Simulation summary

Compound  Space group  System  Method  Cell volume per atom [Å³/atom]  experimental value
Mg2LaSi2  P4/mmm, tetragonal  -  HSE06 hybrid DFT  21.5  -
Hf6PtAl2  P-62m, hexagonal  -  PET-MAD-S 1.6 (machine-learned potential)  20.1  -
WO3  Pbcn  at 6 GPa  DFT (PBEsol)  12.3  WO3 (P21/c) at ambient pressure: volume = 13.24 Å³/atom (diffraction)
TaPt  P4/nmm, tetragonal  -  PET-OMAD-S (machine-learned potential)  16.4  -
SrMg3SnN4  Cm  +0.75% biaxial strain in the (001) plane  DFT (PBEsol)  14.2  -
rutile tin dioxide  P4_2/mnm, tetragonal  -  r2SCAN+D3(BJ)  12.0  volume = 11.92 Å³/atom (diffraction)
CaZnO2  P3121  -  HISS  13.7  -
Ba2Ni2Pt  P-3m1, trigonal  -  HISS  29.9  -